Task: estimate the PET-OMat-S (machine-learned potential) result for neutral antisite nickel on the titanium sublattice (Ni$_{\mathrm{Ti}}$) in TiNi$_{5}$ in No. 216 (24-atom simulation cell, Ni-rich chemical potentials).
Answer: defect formation enthalpy ΔH$_{f}$ 1.52 eV

Q: What does PBEsol give for AgAs<sub>2</sub>CuS<sub>2</sub>(100) in Pmn2<sub>1</sub>, no. 31 (5.7 Å film)?
A: The electron affinity is 4.00 eV.

Q: What does r2SCAN give for the (010) surface of Sn4GeS3Te2 in R3m (4.2 Å film)?
A: The E$_{vac}$ − E$_{VBM}$ is 4.95 eV.

Q: What does PET-OMAD-S (machine-learned potential) give for the (110) surface of chalcopyrite CuGaTe2 in I-42d (8.6 Å film)?
A: The surface energy per unit area is 0.36 J m-2.

Task: estimate the r2SCAN result for arsenic replacing silicon (As$_{\mathrm{Si}}$) (next to 2 Ge, 2 Si and 8 Ti) in Ti$_{4}$Si$_{3}$Ge in No. 69 (x_As = 16.7%).
Answer: electronic density of states near the Fermi level (within about 0.4 eV) 0.550 states/eV per atom

Q: What does PBE+U give for Ta substituting for Zr in Ba2ZrTiO6 in Fm-3m (1 in 4)?
A: The calculated largest spacing between adjacent energy levels near the Fermi level is 2.478 eV and the calculated E$_{gap}$ (HOMO-LUMO) is 0.000 eV.
Experimentally, undoped Ba2ZrTiO6 (alloy, Pm-3m) has a band gap of 3.3 eV (diffuse reflectance).

Task: estimate the PBEsol result for a (0001) surface slab of Ba$_{3}$GaN$_{3}$ (~8 Å thick, indexed on the ordered crystal's axes, outermost Ga replaced by Sc).
Answer: electron affinity 2.04 eV

Task: estimate the LDA result for a neutral missing indium atom (v$_{\mathrm{In}}$) (site 2 of 2) in In$_{2}$AlN$_{3}$ in No. 36 (24-atom host supercell).
Answer: cell spin magnetic moment 2.998 μ_B and maximum local spin moment 0.735 μ_B